DFT results

crystal & symmetry & theory & remark & energy of formation [eV per atom] & lab value \\
\hline
C$_{6}$H$_{17}$BiN$_{2}$O$_{5}$ & P$\bar{1}$, no. 2 & r2SCAN meta-GGA & doubtful: it includes the strain energy of another functional's geometry & -0.38 & - \\
Sr$_{4}$N$_{2}$HBr & R$\bar{3}$m, no. 166 & LAK & doubtful: it includes the strain energy of another functional's geometry & -1.14 & - \\
Pd$_{2}$InBi$_{3}$ & Amm2, no. 38 & r2SCAN meta-GGA & - & -0.15 & - \\
Pb$_{3}$SSe$_{2}$ & C2/c, no. 15 & DFT (PBEsol) & - & -0.54 & - \\
cubic CdSe & F$\bar{4}$3m, no. 216 & rSCAN & doubtful: it includes the strain energy of another functional's geometry & -0.75 & CdSe (P63mc): formation enthalpy -140 kJ/mol, or -0.75 eV/atom (298 K, thermochemical tables) \\
SrRuFeO6 & P-31m & r2SCAN meta-GGA & not the ground state & -1.64 & - \\
SnSTe & R$\bar{3}$m, no. 166 & r²SCAN+rVV10 & - & -0.28 & - \\
K2LaSbTe3S & Pm & r²SCAN+D3(BJ)+SOC & - & -1.27 & - \\
TiNi$_{2}$Si$_{6}$ & P$\bar{3}$m1, no. 164 & OFR2 & - & -0.33 & - \\
MgCd2HgS4 & I-42m & rMS-RPBEl & - & -0.65 & - \\
Cd2Pb2SSe3 & P3m1 & vdW-DF-C09 & - & -0.45 & - \\
CaNa$_{2}$Se$_{2}$ & P$\bar{3}$m1, no. 164 & PBEsol+D3(BJ) & doubtful: it includes the strain energy of another functional's geometry & -1.51 & - \\
Sc$_{3}$YSe$_{3}$S$_{3}$ & R3, no. 146 & DFT (PBEsol) & - & -1.86 & - \\
CGe$_{2}$Si$_{5}$ & Pmm2, no. 25 & HSE06 hybrid DFT & doubtful: it includes the strain energy of another functional's geometry & 0.25 & - \\
AlBiO$_{3}$ & C2/m, no. 12 & DFT (PBEsol) & - & -2.16 & - \\
Ca2Cu3AlGa4 & P-4m2 & PET-OMat-S (machine-learned potential) & - & -0.34 & - \\